ordered Ba₀.₅Sr₀.₅ZrO₃ in I-42m, #121 was studied in DFT (r2SCAN) (remark: doubtful), where its reciprocal of the direction-averaged inverse hole effective mass equals 2.401 m₀. Within DFT (PBEsol), A15 Nb3Pt in Pm-3n (-1% biaxial strain in the (001) plane) is found to have a near-Fermi-level density of states (DOS, window half-width ≈ 0.2 eV) of 1.190 states/eV per atom, a strain energy per atom of 5.116 meV per atom and an average in-plane stress (tensile positive) of -4.874 GPa. Ag2ClBr in R-3m (+1.5% biaxial strain in the (0001) plane) was studied in DFT (PBE) (remark: without LO-TO splitting), where its ω_max(Γ) equals 148 cm⁻¹. Within DFT (r2SCAN), a 2D form of MoSTe (uniaxially strained by -2% along a shortest lattice vector) is found to have a reciprocal of the direction-averaged inverse hole effective mass of 5.665 m₀, a strain energy per atom of 4.612 meV per atom and a 2D uniaxial stress σ (positive in tension) of -2.306 N/m. Au₃Y₃Sb₄ in I-43d, #220 ((001) plane strained biaxially by -1.2%) was studied in DFT (r2SCAN), where its calculated min. direct gap equals 0.871 eV. Within DFT (PBE), Ga₅InP₃As₃ in P3m1, #156 (external pressure of 4.5 GPa) is found to have a reciprocal of the direction-averaged inverse hole effective mass of 0.153 m₀. Within DFT (PBEsol), ordered Mg₀.₂Hg₀.₂Cd₀.₆S in Cm, #8 (with the lattice vectors of MgHgZn₃S₅) is found to have a calculated band-gap energy of 0.91 eV. L12 Pt₃Ni in Pm-3m, #221 ((110) plane strained biaxially by -3.6%) was studied in DFT (PBE) (remark: doubtful), where its strain component in the direction normal to (110) equals 5.410 %. Within DFT (PBEsol), cubic perovskite TiSnO₃ is found to have a reciprocal of the direction-averaged inverse hole effective mass of 0.335 m₀. Within PET-MAD-S 1.6 (machine-learned potential), tetragonal platinum monosulfide (remark: without LO-TO splitting) is found to have an ω_max(Γ) of 475 cm⁻¹. ZrHf₂GeO₈ in Pmm2, #25 was studied in DFT (PBEsol), where its mean atomic volume equals 10.7 Å³ per atom. Within MACE-MPA-0 (machine-learned potential), AuCu2Sn3 in Cm (+1.5% biaxial strain in the (001) plane) is found to have a strain energy per atom of 2.398 meV per atom and an average in-plane stress (tensile positive) of 1.194 GPa. Within vdW-DF-cx, YFe3 in R-3m is found to have a magnetic moment of 1.19 Bohr magnetons per atom. Experiment gives it a net moment of 1.22 μB/atom (at a low temperature). ordered W₀.₅Mo₀.₅ in Cmmm, #65 (-3% biaxial strain parallel to (100), zero out-of-plane strain) was studied in EAM (force field), where its strain energy per atom equals 64.14 meV per atom and its average in-plane stress (tensile positive) equals -22.89 GPa. Mg3Y2As4 in P-43m was studied in MACE-MPA-0 (machine-learned potential), where its formation energy per atom equals -0.70 eV atom⁻¹. Ru₂CB in R-3m, #166 was studied in DFT (LDA), where its formation energy per atom equals 0.47 eV atom⁻¹. ZrGe₃O₈ in Pm, #6 was studied in DFT (PBE) (remark: doubtful), where its reciprocal of the direction-averaged inverse hole effective mass equals 7.418 m₀. ordered In₀.₂Ga₀.₈P₀.₆As₀.₄ in R3m, #160 (+3% axial strain along [0001] at fixed cross-section) was studied in GFN1-xTB (tight binding), where its strain energy per atom equals 8.055 meV per atom and its applied uniaxial stress (σ > 0 for tension) equals 3.573 GPa. A 2D form of ordered WS₁.₅Se₀.₅ was studied in DFT (PBE), where its reciprocal of the direction-averaged inverse hole effective mass equals 0.425 m₀. Cd₆S₂Se₃Te in P31m, #157 (+1.2% strain applied along the [0001] axis) was studied in DFT (PBEsol), where its a-axis lattice constant equals 7.404 Å, its length of lattice vector c equals 7.087 Å, its crystal density equals 5.444 g/cm3, its average nearest-neighbor distance equals 2.593 Å, its minimum distance from Se to its nearest neighbors equals 2.636 Å and its distance from Se to its farthest first-shell neighbor equals 2.651 Å. ordered Cd₀.₆Hg₀.₄S₀.₆Se₀.₄ in R3m, #160 ((0001) plane strained biaxially by -1%) was studied in DFT (r2SCAN), where its strain energy per atom equals 1.511 meV per atom and its average in-plane stress (tensile positive) equals -0.900 GPa. PdPtSi in P-62m, #189 ((0001) plane strained biaxially by -1.5%) was studied in SevenNet-l3i5 (machine-learned potential) (remark: without LO-TO splitting), where its ω_max(Γ) equals 369 cm⁻¹. Within vdW-DF-cx, ordered W₀.₅Mo₀.₅N in Pmm2, #25 is found to have a lowest zone-center optical phonon frequency (negative if imaginary) of 114.9 cm⁻¹. Within PET-OMat-S (machine-learned potential), ordered Ga₀.₂Sc₀.₈N in R3m, #160 is found to have a lowest zone-center optical phonon frequency (negative if imaginary) of 64.69 cm⁻¹.